First-principles data

Formula & Symmetry & System & Method & Remark & Result & experiment \\
\hline
LuScO3 & P3m1, trigonal & - & PBE & - & a 3.484 Å; c 5.715 Å; D_calc 7.404 g/cc; avg. NN distance rNN 2.159 Å & - \\
TiPt3Si3Ge & Pm & +1% uniaxial strain along [010] & PBEsol & - & a 5.569 Å; b-axis lattice constant 3.605 Å; c 6.148 Å; D_calc 10.63 g/cc; avg. NN distance rNN 2.448 Å; minimum first-shell distance around Ti 2.517 Å & - \\
Ti3SrBa2O9 & Pmm2, orthorhombic & - & r2SCAN & - & a 3.960 Å; b-axis lattice constant 11.88 Å; c 4.021 Å; D_calc 5.705 g/cc; avg. NN distance rNN 2.089 Å; minimum first-shell distance around Ba 2.784 Å & - \\
MnCs2As2O7 & Cc, monoclinic & - & PBE+U & - & a 7.985 Å; b-axis lattice constant 13.72 Å; c 10.66 Å; ∠(a, c) of the conventional cell 110.9 ° & - \\
TaNbN2 & P2/m & - & LDA & - & a 5.349 Å; b-axis lattice constant 3.082 Å; c 7.542 Å; D_calc 12.09 g/cc; avg. NN distance rNN 2.153 Å; ∠(a, c) of the conventional cell 90.03 ° & - \\
W2O3S3 & Cmm2, orthorhombic & 2 GPa & rev-vdW-DF2 & - & a 7.297 Å; b-axis lattice constant 9.192 Å; c 4.867 Å; D_calc 5.207 g/cc; avg. NN distance rNN 1.990 Å; minimum first-shell distance around O 1.728 Å & - \\
ordered WS1.2Se0.8 & Cm, monoclinic & (001) in-plane biaxial strain of -2.4% & r²SCAN+D3(BJ) & - & a 15.44 Å; b-axis lattice constant 3.146 Å; c 11.40 Å; D_calc 8.569 g/cc; avg. NN distance rNN 2.427 Å; minimum first-shell distance around W 2.393 Å & - \\
PtMn & P4/mmm & +2% uniaxial strain along [001] & PBEsol & doubtful: the run may have ended in a false, metastable or unconverged electronic or spin state & a 2.723 Å; c 3.770 Å; D_calc 14.86 g/cc; avg. NN distance rNN 2.694 Å; minimum first-shell distance around Mn 2.694 Å; longest Mn–X distance (X = first-shell neighbor) 2.723 Å & unstrained PtMn (P4/mmm): a = 2.83, c = 3.66 Å (diffraction) \\